DFT results

Compound; Symmetry; Theory; Remark; Formation energy per atom [eV/atom]; expt.
monoclinic KP3Si2; #15; optB88-vdW; -; -0.40; -
Pt2B; P63/mmc; HSE; -; -0.25; -
ω-tungsten diboride; -; r²SCAN, corrected for spin-orbit coupling; -; -0.31; -
β-germanium disulfide; #14; B3LYP; it relaxed far from the starting structure; -0.39; formation enthalpy -0.431 eV per atom (at 298 K, by fluorine bomb calorimetry)
orthorhombic BaIn2La2Se7; #55; revPBE; -; -1.40; -
tetragonal Hf3Si2; #127; optB88-vdW; -; -0.73; -
trigonal palladium thiophosphate; #164; revPBE+D3; -; -0.27; -
zabuyelite (lithium carbonate); -; rev-vdW-DF2; -; -2.01; formation enthalpy -1215.9 kJ/mol (298 K)
monoclinic ClInS4Sb2; #12; HSE06, corrected for spin-orbit coupling; -; -0.51; -
delafossite cuprous ferrite; -; BLYP; -; -1.05; formation enthalpy -512.9 kJ/mol (298 K)
rhombohedral potassium metaborate; #167; r²SCAN+D3; -; -2.50; formation enthalpy -994.96 kJ/mol, or -2.578 eV/atom (298 K)
monoclinic Ba2O18Te3V4; #15; SCAN; -; -2.29; -